Compound, Symmetry, Case, Theory, Result, lab value
ReB2-type RuB2, -, -, r2SCAN meta-GGA, volume 8.9 Å³ per atom, RuB2 (Pmmn): volume = 8.97 Å³/atom (diffraction)
wurtzite-derived MgGeN2, -, interstitial fluorine (F_i), "the study of a defect (r2SCAN, against HSE06's band edges, with one trapped carrier's self-interaction removed)", "defect's formation energy in mid-gap, under the growth that favours it 4.29 eV; mid-gap cost of interstitial F from its element -1.05 eV", -
Y14Ag2IrO14I19, P-1, -, r2SCAN meta-GGA, formation energy -2.51 eV per atom, -
chalcopyrite CuAlS2, I-42d, -, HSE06 hybrid DFT, calculated least direct gap 3.15 eV; density 3.44 g/cm³, "band gap = 3.5 eV (chalcopyrite), density = 3.45 g/cm³"